Calculated properties

Within DFT-PBEsol, orthorhombic Ag3Zn3CdSn in Pmm2, #25 is found to have an average volume per atom of 18.0 Å^3/atom. BaAl4 in I4/mmm (at 4 GPa) was studied in DFT-PBEsol, where its average volume per atom equals 21.6 Å^3/atom. orthorhombic GeSi3 in Cmcm, #63 (uniaxially strained by +1.5% along [001]) was studied in DFT-PBEsol, where its average volume per atom equals 20.9 Å^3/atom. orthorhombic RuCoPtSi6 in Imm2, #44 was studied in PET-MAD-S 1.6 (machine-learned potential) (remark: doubtful: it relaxed to a cell whose proportions differ from the given one's by over 8%), where its average volume per atom equals 14.4 Å^3/atom. Within PET-OMat-S (machine-learned potential), cubic Cu8O2SeS in F-43m, #216 (-3% (001) biaxial strain) is found to have an average volume per atom of 16.8 Å^3/atom. Within DFT-PBEsol, rhombohedral BaAg2Pb in R-3m, #166 is found to have an average volume per atom of 28.8 Å^3/atom. tetragonal Ga2AsBi in P-4m2, #115 was studied in DFT-PBEsol, where its average volume per atom equals 22.0 Å^3/atom. Within PET-OMat-S (machine-learned potential), tetragonal K2ZrMoO6 in P4/mmm, #123 (P = 2 GPa) is found to have an average volume per atom of 13.4 Å^3/atom. Within PET-OMat-S (machine-learned potential), rhombohedral NiHfO3 in R-3, #148 is found to have an average volume per atom of 11.5 Å^3/atom. hexagonal SrSnO3 in P6_3/mmc, #194 was studied in MACE-MPA-0 (machine-learned potential), where its average volume per atom equals 15.7 Å^3/atom. Measurements on SrSnO3 (Pnma) find a volume of 13.13 Å³/atom (diffraction). orthorhombic SrHfNi2Ga2 in Imm2, #44 (P = 0.5 GPa) was studied in DFT-r2SCAN, where its average volume per atom equals 18.5 Å^3/atom. tetragonal In2MnSnTe4 in I-42m, #121 (+1.6% (001) biaxial strain) was studied in DFT-PBEsol, where its average volume per atom equals 29.7 Å^3/atom.